First-principles data

r2SCAN gives MgZn₄O₅ (space group P3m1, trigonal) a mass per unit volume of 5.14 g/cm^3, a decomposition energy (negative if stable) of 22 meV per atom and a cohesion energy of 4.06 eV/atom.
Boltzmann equation in r2SCAN+rVV10 predicts that Ba₂SnTe₃ (space group C2/m, monoclinic) (temperature: 300) has a mean fractional phonon linewidth at T = 300 K from r²SCAN Boltzmann transport calculations of 21.78 %.
r2SCAN predicts that LiCrGeO4 (space group Imma) has a phonon MFP at 50% of cumulative κL at 300 K from the Boltzmann transport equation with r2SCAN of 134.5 nm and a fractional four-phonon contribution to the inverse lifetime of heat-carrying phonons at 300 K from Boltzmann transport theory at the r2SCAN level of 2.0 %.
r2SCAN gives NaCu₄Se₃ (space group P4/mmm, tetragonal) a mean atomic volume of 18 Å^3/atom.
r2SCAN's bands fitted to HSE06's (with spin-orbit coupling) gives Na₃Cd₂Cl₇ (space group Cmc2₁, orthorhombic) a HSE06 band gap of the underlying bands, including spin–orbit coupling of 4.55 eV.
r2SCAN+rVV10 predicts that LiBa₂AlGe₂ (space group Ibam, orthorhombic) (remark: without scattering by electrons; metallic, and in good metals electrons carry most of the heat; the lattice part leaves out scattering by electrons, so may be too high) has an a-axis lattice thermal conductivity at 300 K (r2SCAN, phonon BTE) of 2.83 W m⁻¹ K⁻¹, a κL along b at 300 K (r2SCAN, phonon BTE) of 1.68 W m⁻¹ K⁻¹, a c-axis lattice thermal conductivity at 300 K from the Boltzmann transport equation with r2SCAN of 3.12 W m⁻¹ K⁻¹, an isotopically pure average lattice thermal conductivity at 300 K (r2SCAN, BTE) of 2.58 W m⁻¹ K⁻¹ and a largest eigenvalue of κ_lat (r2SCAN, phonon BTE, T = 300 K) of 3.12 W m⁻¹ K⁻¹.
r2SCAN+U predicts that kusachiite (Bi₂CuO₄) has a largest atom-resolved magnetic moment of 0.65 μ_B, a magnetic polarization J of 0.00 T and an energy by which FM order is favored over the best competing order of -7 meV per magnetic atom. Experiment gives it an ordered moment of 0.85 μB (for Cu, by neutron diffraction).
isotropic Eliashberg theory in r2SCAN gives CaZn₂ (space group Imma, orthorhombic) a Tc (iso. Eliashberg, r2SCAN) of 0.1 K.
ensemble Monte Carlo (on r2SCAN's valleys corrected by HSE06) predicts that K3GaP2 (space group Ibam) has a transient electron drift velocity averaged over the initial 50 nm at 100 kV/cm of 1.83 10⁷ cm/s and an electron drift velocity at 100 kV/cm of 1.00 10⁷ cm/s.
Boltzmann equation in r2SCAN predicts that Pt2In2O7 (space group Fd-3m) has a proportion of κL due to wave-like phonon tunnelling at 300 K (Boltzmann equation, r2SCAN) of 2.63 %, a r2SCAN Boltzmann-transport lattice thermal conductivity anisotropy (highest/lowest direction) at 300 K of 1.00, a smallest principal value of the lattice thermal conductivity tensor at 300 K from the Boltzmann transport equation with r²SCAN of 15.87 W m⁻¹ K⁻¹, a mean fractional phonon linewidth at T = 300 K from r²SCAN Boltzmann transport calculations of 1.20 % and an isotropic average of the lattice thermal conductivity at 300 K at the r2SCAN level of 15.9 W m⁻¹ K⁻¹.
a fit to the RPA's screening (on r2SCAN's bands) predicts that layered perovskite NaLaTiO₄ has an inverse screening length of 1.38 Å⁻¹.
Boltzmann equation in r2SCAN+rVV10 predicts that ZnAlSbTe (space group R3m, rhombohedral) has a proportion of κL due to wave-like phonon tunnelling at 300 K (Boltzmann equation, r2SCAN) of 0.00 %, a r2SCAN Boltzmann-transport lattice thermal conductivity anisotropy (highest/lowest direction) at 300 K of 1.11, a smallest principal value of the lattice thermal conductivity tensor at 300 K from the Boltzmann transport equation with r²SCAN of 15.23 W m⁻¹ K⁻¹, a mean fractional phonon linewidth at T = 300 K from r²SCAN Boltzmann transport calculations of 0.70 % and an average κ_lat (r2SCAN+vdW, 300 K) of 16.3 W m⁻¹ K⁻¹.
r2SCAN+U predicts that Li₂NiO₃ (space group C2/m, monoclinic) has a magnetic moment per atom of 0.0 μB/atom.
r2SCAN predicts that NdTa₃O₉ (space group P2₁/m, monoclinic) has a formation enthalpy of -3.3 eV/atom.
Boltzmann equation in the hybrid HSE06+D3 gives Mg₂In₂S₅ (space group P-3m1, trigonal) a lattice thermal conductivity anisotropy κ_max/κ_min at 300 K (HSE06) of 5.01, a relative coherence contribution to the lattice thermal conductivity at 300 K (BTE, HSE06) of 2.70 %, a HSE06 average phonon linewidth-to-frequency ratio at 300 K of 2.1 %, a lowest principal lattice thermal conductivity κ_lat at T = 300 K with the HSE06 hybrid functional of 1.85 W m⁻¹ K⁻¹ and a mean phonon thermal conductivity at 300 K from Boltzmann transport with the HSE06 hybrid functional of 6.79 W m⁻¹ K⁻¹.
r2SCANh gives Ba₃CdTa₂O₉ (space group P-3m1, trigonal) a formation enthalpy of -3.1 eV/atom.
r2SCAN gives Li₃Zn₂SbO₆ (space group C2/m, monoclinic) a computed energy gap of 3.4 eV.
r2SCANh predicts that La₂Bi₄O₉ (space group C2, monoclinic) has a high-frequency relative permittivity of 5.18, a lowest optical phonon frequency at Γ of 60 cm-1 and a maximum phonon frequency ω_max at Γ (with NAC) of 618 cm-1.
r2SCAN predicts that Ag₂FeI₄ (space group I-42m, tetragonal) has a formation enthalpy of -0.3 eV/atom.
full matrix elements in PBEsol, on HSE06's bands predicts that rocksaline MgMoN₂ has a μe from full e–ph matrix elements of 170 cm²/Vs and a hole mobility calculated with full matrix elements of 600 cm²/Vs.
HSE06 predicts that Ra₃Cr₂S₆ (space group R-3c, rhombohedral) has a computed energy gap of 2.1 eV.
r2SCAN+rVV10 predicts that PbSe₃(10-2) (space group P2₁/m, monoclinic) has a surface energy per unit area of 0.3 J/m^2.
an optimally tuned hybrid (PBE-based) gives GaTaO₄ (space group Pnc2, orthorhombic) a tuned short-range Fock exchange fraction α of 24.1 % and a spread of the Wannier function used for tuning of 1.08 Å².
r2SCAN predicts that Ca₃LaSi₈ (space group P-4m2, tetragonal) has a formation enthalpy of -0.5 eV/atom.